First-principles data

Al$_{5}$Co$_{6}$Nb(010) surface (Cmmm), t$_{film}$ = 12.2 Å / r²SCAN (remark: doubtful) / work function φ 4.69 eV
PdScY (Pnma) / MS1 (remark: doubtful: it includes the strain energy of another functional's geometry) / E$_{form}$ -0.70 eV/atom
Ag$_{2}$Li$_{4}$NaKI$_{8}$ (Cm) / r²SCAN / V/N 37.5 Å³/atom
Ag12AlSn3 (P4/mmm) / v2-sregTM (remark: doubtful) / mean density of states in a window of roughly ±0.4 eV centred on E$_{F}$ 0.279 states/eV per atom
AgPt$_{3}$ (I4/mmm) / HSE / mean density of states in a window of roughly ±0.4 eV centred on E$_{F}$ 0.801 states/eV per atom
Cu$_{4}$PdYb (F$\bar{4}$3m), Ca on the Yb site (Ca$_{\mathrm{Yb}}$), 1-in-4 replacement / GGA-PBEsol (remark: doubtful: the average over energy may be far from the value at the Fermi level itself, and can even change the other way) / mean density of states in a window of roughly ±0.4 eV centred on E$_{F}$ 1.756 states/eV per atom
Ga$_{3}$Pd$_{2}$Y$_{3}$Ge(10$\bar{1}$0) surface (P$\bar{6}$2m), t$_{film}$ = 6.4 Å / GGA-PBEsol / work function φ 3.32 eV
Bi$_{2}$ZnPd$_{9}$ (P4/mmm), neutral Pd-on-Bi antisite defect (Pd$_{\mathrm{Bi}}$), 24-atom supercell, referenced to the pure elements / rMS-RPBEl (remark: doubtful: it includes the strain energy of another functional's geometry) / defect formation enthalpy ΔH$_{f}$ 1.44 eV
Ti$_{2}$ZrN$_{4}$ (Cmcm), Sb on the Ti site (Sb$_{\mathrm{Ti}}$), 1-in-12 replacement / r2SCAN+rVV10 / substitution energy 5.32 eV
ZrHfN$_{2}$ (P$\bar{6}$m2) / MACE-MPA-0 (machine-learned potential) / C44 126.8 GPa / Poisson's ratio ν$_{H}$ in the Hill approximation 0.248 / speed of sound (longitudinal, polycrystalline) 6.589 km s⁻¹ / isotropic aggregate V$_{S}$ 3.812 km s⁻¹ / Debye temperature derived from elastic moduli 550.9 K
titanium disulfide (I4$_{1}$/amd), Sn on the Ti site (Sn$_{\mathrm{Ti}}$), 1-in-8 replacement / HSE / calculated largest eigenvalue gap in the neighborhood of the Fermi level 0.254 eV / calculated gap between the highest occupied and lowest unoccupied levels 0.254 eV; vs expt.: undoped TiS2 (CdI2 type, P-3m1): band gap = 0.3 eV (single crystal)
SnSi$_{2}$ (Pm), Bi on the Sn site (Bi$_{\mathrm{Sn}}$) (site 3 of 4), 1-in-8 replacement / r²SCAN / lattice parameter a 7.195 angstrom / lattice parameter b 4.134 angstrom / cell parameter along the c axis 9.992 angstrom / average of the 4 shortest interatomic distances from the doping site 2.755 angstrom / change in cell volume per atom 0.907 %
MoWSSe$_{3}$ (P2/m), freestanding sheet, 1 ML / HISS / calculated lowest direct bandgap 2.107 eV / hole effective mass (harmonic mean over directions) 0.434 m_0
titanium monosilicide (Cmmm), Zr on the Ti site (Zr$_{\mathrm{Ti}}$), 1-in-16 replacement / SevenNet-l3i5 (machine-learned potential) / substitution energy 0.13 eV
SnRh$_{2}$ (Pnma) / r²SCAN / V/N 15.7 Å³/atom; vs expt.: volume = 15.94 Å³/atom (diffraction)
LaNbMnGe2 (I-4m2), (100) surface, 4.0 Å film / HSE / maximum atom-resolved spin moment 3.645 Bohr magnetons
BaSrCa2Zr2Ti2O12 (R3m) / WC / calculated E$_{g}$ 2.51 eV
rock-salt YSe (Fm-3m), (001) surface, 14.2 Å film / r²SCAN / mean nearest-neighbor separation 2.843 angstrom / distance between the top and bottom atomic planes of the slab 12.22 angstrom / minimum interatomic distance 2.773 angstrom
GaCsH$_{4}$(100) surface (Pnma), t$_{film}$ = 9.9 Å / HISS+SOC / electron affinity (EA) 1.00 eV
InPtMg(100) surface (I4mm), t$_{film}$ = 13.9 Å / r²SCAN / E$_{surf}$ 1.19 J m⁻²
Hf$_{2}$AsP (R3m), Sc on the Hf site (Sc$_{\mathrm{Hf}}$) (site 2 of 2), 1-in-26 replacement / r2SCAN+SOC / mean density of states in a window of roughly ±0.4 eV centred on E$_{F}$ 0.199 states/eV per atom
InAu$_{5}$(110) surface (P2/m), t$_{film}$ = 11.4 Å / DFT-LDA (remark: doubtful: the cells may differ in a second way, such as a distortion that only some of them made, so their differences needn't come from the stated change) / mean density of states in a window of roughly ±0.2 eV centred on E$_{F}$ 0.280 states/eV per atom
V$_{5}$Ti (Cmmm) / optB88-vdW / calculated E$_{g}$ 0.00 eV
Ba2VO4 (I4/mmm), (001) surface, 13.3 Å film / DFT-LDA / work function φ 0.95 eV
ZrVTe4 (P2/m) / r2SCAN+D3(BJ) / lattice parameter a 6.597 angstrom / lattice parameter b 3.810 angstrom / cell parameter along the c axis 6.685 angstrom / theoretical density 6.450 g/cm3 / mean nearest-neighbor separation 2.783 angstrom / conventional-cell β 90.17 °
Sn$_{2}$ZrS$_{6}$ (P$\bar{3}$1m) / DFT-LDA / bulk modulus 39 GPa
Cr2Ta2C3 (P-1) / GGA-PBEsol / mean density of states in a window of roughly ±0.4 eV centred on E$_{F}$ 0.496 states/eV per atom
ZrHf$_{2}$Cu$_{6}$As$_{6}$ (P$\bar{3}$1m) / r²SCAN / V/N 17.0 Å³/atom
Ga$_{3}$Al$_{3}$As$_{2}$Sb$_{4}$ (C222) / r²SCAN / mean density of states in a window of roughly ±0.4 eV centred on E$_{F}$ 0.340 states/eV per atom
β1-AlCu$_{3}$, Fe on the Al site (Fe$_{\mathrm{Al}}$), 1-in-8 replacement / GGA-PBEsol / mean density of states in a window of roughly ±0.4 eV centred on E$_{F}$ 0.351 states/eV per atom / degree of spin polarisation around E$_{F}$ -22.99 % / net magnetic moment of the simulation cell (spin only) 2.553 Bohr magnetons / maximum atom-resolved spin moment 2.646 Bohr magnetons
B2 CdCa (Pm$\bar{3}$m) / MS-B86bl / mean density of states in a window of roughly ±0.4 eV centred on E$_{F}$ 0.636 states/eV per atom
Al$_{5}$Ga$_{2}$P$_{4}$As$_{3}$ (R3m), Se on the P site (Se$_{\mathrm{P}}$) (site 3 of 4), 1-in-16 replacement / r²SCAN / lattice parameter a 3.938 angstrom / cell parameter along the c axis 67.33 angstrom / change in cell volume per atom 0.265 %